Computed values

monoclinic FeTa2S6 (No. 8) by r²SCAN -> rigidity modulus 22 GPa, Young's modulus (Y) 55 GPa
tetragonal Ba3HfNb4O15 (No. 100) by r2SCAN+rVV10 -> rigidity modulus 83 GPa, Young's modulus (Y) 209 GPa
cubic Ni3Cu (No. 221) by r²SCAN -> rigidity modulus 88 GPa, Young's modulus (Y) 231 GPa
hexagonal Er2RuIr3 (No. 194) by r²SCAN -> rigidity modulus 80 GPa, Young's modulus (Y) 212 GPa
hexagonal Mn2Sn3O8 (No. 186) by r²SCAN -> rigidity modulus 48 GPa, Young's modulus (Y) 129 GPa
tetragonal Zr4WC4 (No. 87) by r²SCAN -> rigidity modulus 144 GPa, Young's modulus (Y) 352 GPa
hexagonal trititanium aluminide (Ti3Al) (No. 194) by r²SCAN -> rigidity modulus 65.3 GPa, Young's modulus (Y) 166 GPa; vs measured: shear modulus = 59 GPa, Young's modulus = 145 GPa (α2)
hexagonal Mn3Ir (No. 194) by r²SCAN -> rigidity modulus 57 GPa, Young's modulus (Y) 150 GPa